DFT results

When a C dopant on an O site (site 1 of 4) in monoclinic barium zinc oxide Ba₂ZnO₃ (space group C2/c, monoclinic) (1 in every 12 substituted) is calculated with r2SCAN+D3(BJ)-ATM, the net spin magnetic moment per cell is 2 Bohr magnetons and the maximum local spin moment is 1.034 Bohr magnetons.
We ran DFT-r2SCAN on a neutral Ge-on-Ru antisite in MgLaRu2Ge2 (space group P4mm) (24-atom cell, from the pure elements) and found that its formation enthalpy is 2.18 eV.
We ran DFT-r2SCAN on hexagonal potassium copper telluride KCuTe (space group P6₃/mmc, hexagonal) and found that its cell parameter a is 4.440 angstrom and its c lattice constant is 10.07 angstrom. Experiment gives KCuTe (P63/mmc) a = 4.46, c = 9.95 Å (diffraction).
We ran WC on tetragonal Ti-V-Zn compound TiVZn₄ (1 1 0) (space group P4/mmm, tetragonal) (5.8-Å-thick slab) and found that its work function is 3.53 eV.
We ran MACE-MPA-0 (machine-learned potential) on tetragonal Sc-Zr-Co compound ScZr₄Co₅ (space group P4/mmm, tetragonal) and found that its ΔHf is -0.31 eV per atom.
When a P dopant on a Sn site in tetragonal strontium orthostannate (space group P4₂/ncm, tetragonal) (1 in every 4 substituted) is calculated with DFT-PBEsol (remark: doubtful), the net spin magnetic moment per cell is 0.371 Bohr magnetons and the maximum local spin moment is 0.069 Bohr magnetons.
We ran DFT-PBEsol on monoclinic tantalum selenide Ta₂Se₃ (1 1 0) (space group P2₁/m, monoclinic) (11.9-Å-thick slab) and found that its γ_surf is 1.44 J/m^2.
We ran DFT-HSE06 on orthorhombic francium rubidium hydride FrRb₄H₅ (space group Immm, orthorhombic) and found that its theoretical widest band gap in the vicinity of the Fermi level is 3.516 eV and its theoretical occupied-unoccupied gap is 3.516 eV.
We ran LDA (VWN) on orthorhombic Y-Lu-Au compound YLuAu₆ (space group Pmm2, orthorhombic) (remark: doubtful: it includes the strain energy of another functional's geometry) and found that its enthalpy of mixing ΔH_mix from the Pmmn end members YAu₃ and LuAu₃ is 1.546 meV per atom.
When an Ag dopant on a Mg site in orthorhombic Sr-Mg compound Sr₄Mg₃ (space group Cmmm, orthorhombic) (1 in every 12 substituted) is calculated with HISS, the DOS near EF (about ±0.4 eV) is 0.864 states/eV per atom.
When an As dopant on a S site in monoclinic potassium gold cadmium sulfide KAuCdS₂ (space group P2/c, monoclinic) (1 in every 12 substituted) is calculated with DFT-HSE06, the cell parameter a is 5.587 angstrom, the b-axis length is 6.959 angstrom, the c lattice constant is 7.284 angstrom, the average distance from the dopant site to its 3 nearest neighbors is 2.583 angstrom and the change in average atomic volume is 1.313 %.
We ran HISS on a (010) film of BaMgF4 (about 7 Å thick) and found that its E_vac − E_CBM is 0.96 eV.
We ran SevenNet-0 (machine-learned potential) on orthorhombic Ca₄MgS₄Te (space group Immm, orthorhombic) and found that its ΔHf is -1.84 eV per atom.
When tetragonal B₂CNi₂Tb (1 0 0) (space group I4/mmm, tetragonal) (5.2-Å-thick slab) is calculated with DFT-HSE06, the DOS near EF (about ±0.2 eV) is 0.352 states/eV per atom, the spin polarization near the Fermi level is -0.51 % and the maximum local spin moment is 6.035 Bohr magnetons.
When orthorhombic HgINO₃ (space group Pnma, orthorhombic) is calculated with r2SCAN+D3(BJ), the cell parameter a is 7.343 angstrom, the b-axis length is 5.287 angstrom and the c lattice constant is 12.57 angstrom.
We ran HISS on a (111)-cut slab of rubidium zirconium bromide Rb₂ZrBr₆ (~12 Å thick, indexed on the ordered crystal's axes) and found that its theoretical bandgap is 4.47 eV.
We ran DFT-PBEsol on hexagonal lanthanum cobalt aluminum silicide La₃CoAl₃Si₂ (space group P6̄2m, hexagonal) (remark: without LO-TO splitting) and found that its highest Γ-point phonon frequency is 304 1/cm.
We ran DFT-HSE06 on the (001) surface of TiPd4 (space group I4/m) (5.8 Å film) and found that its DOS near EF (about ±0.2 eV) is 0.327 states/eV per atom.
We ran HSE12s on tetragonal Mn-Pd-Ga compound MnPdGa₂ (1 1 0) (space group P4/mmm, tetragonal) (3.9-Å-thick slab) (remark: doubtful) and found that its work function is 4.46 eV.
When Zn3P2O8 (space group P-1) is calculated with DFT-r2SCAN, the theoretical bandgap is 3.91 eV.
When a neutral B vacancy in HgB2SnO6 (space group R-3) (40-atom cell) is calculated with evGW0@r2SCAN (remark: doubtful), the theoretical widest band gap in the vicinity of the Fermi level is 2.280 eV.
We ran MACE-MPA-0 (machine-learned potential) on MgZrIrIn (space group F-43m) and found that its cell volume per atom is 18.2 Å³ per atom.
We ran DFT-PBEsol on the (001) surface of MnP-type NiSi (space group Pnma) (11.0 Å film) and found that its γ_surf is 2.13 J/m^2.
When triclinic F₂NbS₂ (space group P1̄, triclinic) is calculated with HISS, the electron effective mass is 2.19 mₑ.
We ran MACE-MPA-0 (machine-learned potential) on a neutral Ge vacancy (site 2 of 3) in monoclinic ordered Sn₀.₂₅Ge₀.₇₅Se₀.₂₅Te₀.₇₅ (space group Pm, monoclinic) (32-atom supercell, referenced to the pure elements) and found that its formation enthalpy is -0.01 eV.
We ran LAK on tetragonal rubidium calcium chloride (1 0 1) (space group P4/mbm, tetragonal) (8.7-Å-thick slab) and found that its E_vac − E_CBM is 2.26 eV.
When monoclinic yttrium zirconium nitride Y₅ZrN₆ (space group C2/m, monoclinic) is calculated with DFT-PBEsol, the DOS near EF (about ±0.4 eV) is 0.128 states/eV per atom.
When monoclinic Ca-Au-Al compound Ca₂Au₂Al (1 0 0) (space group C2/c, monoclinic) (19.7-Å-thick slab) is calculated with DFT-r2SCAN, the avg. NN distance rNN is 2.779 angstrom, the film thickness (nucleus to nucleus) is 18.18 angstrom and the shortest interatomic contact is 2.584 angstrom.
We ran DFT-PBEsol on cubic barium calcium iron oxide Ba₂CaFeO₆ (1 1 0) (space group Fm3̄m, cubic) (8.7-Å-thick slab) and found that its DOS near EF (about ±0.2 eV) is 0.443 states/eV per atom, its spin polarization near the Fermi level is -85.79 % and its maximum local spin moment is 2.230 Bohr magnetons.
When hexagonal Be-Hf compound Be₂Hf (112̄0) (space group P6/mmm, hexagonal) (3.8-Å-thick slab) is calculated with SCAN+rVV10, the γ_surf is 2.67 J/m^2.
We ran r2SCAN+SOC on an Al dopant on a Ga site in rhombohedral Sc-Rh-Pd-Ga compound Sc₄RhPd₂Ga (space group R3̄m, rhombohedral) (1 in every 4 substituted) and found that its ΔE_sub is 0.44 eV.
We ran MS-B86bl on a neutral Tl vacancy in rhombohedral thallium gallium fluoride TlGaF₆ (space group R3̄, rhombohedral) (32-atom supercell, referenced to the pure elements) (remark: doubtful: it includes the strain energy of another functional's geometry) and found that its formation enthalpy is 10.15 eV.